| compound | space group | system | functional | remark | result | expt. |
|---|---|---|---|---|---|---|
| C49 ZrSi2 (1 1 0) | - | thickness t = 3.6 Å | DFT-PBE | - | work function φ 3.06 eV | ZrSi2 (Cmcm): work function = 3.95 eV |
| Na3As | P63/mmc | neutral Na-on-As antisite, 24-atom cell | DFT-PBEsol | doubtful | M_tot per cell 0.222 Bohr magnetons; maximum local spin moment 0.006 Bohr magnetons | - |
| K6Si2O7 | P21/c | neutral H interstitial, 30-atom cell | r2SCAN+D3(BJ) | - | M_tot per cell 1 Bohr magnetons; maximum local spin moment 0.075 Bohr magnetons | - |
| B1 RbH (1 1 0) | - | thickness t = 16.8 Å | PBE+D4 | - | surface energy 0.33 J/m² | - |
| low cristobalite (SiO2) | - | (0 0 1) slab, thickness t = 5.2 Å | PBE+D3 | - | calculated minimum direct band gap 3.456 eV | bulk SiO2 (P42/mnm): optical gap = 8.75 eV (single crystal, 290 K, optical absorption threshold) |
| SnS2 | - | sheet | DFT-PBEsol | - | electron affinity χ 5.20 eV | - |
| RuPt | Pmn21 | (100) surface, 4.1 Å film | PET-OMat-S (machine-learned potential) | - | surface energy 2.32 J/m² | - |
| alpha-Ga2O3 (0001) | - | thickness t = 6.7 Å | PBE+D4 | - | calculated minimum direct band gap 3.195 eV | bulk Ga2O3 (α (corundum), R-3c): smallest direct gap = 5.3 eV |